Simulation summary

We ran DFT (PBEsol) on tetragonal MgCd2ZnSe4 [P-42m] and found that its θD from elastic constants is 211.6 K. When SrGa4O7 [C2/c] is calculated with DFT-LDA, the calculated band gap is 2.52 eV. When rhombohedral Nb3Mo3Pt2 [R32] is calculated with DFT (PBEsol), the elastic constant C33 is 345.6 GPa, the elastic constant C44 is 127.7 GPa, the νH is 0.326, the vL (polycrystal) is 5.574 km s⁻¹, the transverse sound velocity vt of the polycrystalline aggregate is 2.833 km s⁻¹ and the θD from elastic constants is 374.7 K. We ran r2SCAN+rVV10 on PbSbTe3 [P21/m] (remark: without LO-TO splitting) and found that its highest phonon wavenumber at q = 0 (without LO–TO splitting) is 149 cm-1. As measured, unstrained MnN (theta-MnN, tetragonally distorted NaCl type, I4/mmm) has an ordered moment of 3.3 μB (for Mn, 300 K, neutron powder diffraction). We ran EV93 on theta-manganese mononitride (-3% uniaxial strain along [110]) and found that its average DOS within approximately ±0.4 eV of the Fermi level is 0.364 states/eV per atom and its highest spin moment of any atom is 3.333 Bohr magnetons. When GaAlNSb [Pmc21] is calculated with PET-OMAD-S (machine-learned potential), the lowest zone-center optical phonon frequency (negative if imaginary) is 65.58 cm-1. We ran HISS on hexagonal AuAgIn2O4 [P-6m2] (at 4 GPa) and found that its calculated minimum direct band gap is 3.319 eV. We ran DFT (PBEsol) on cubic Nb3Co [Pm-3n] and found that its incompressibility is 207 GPa.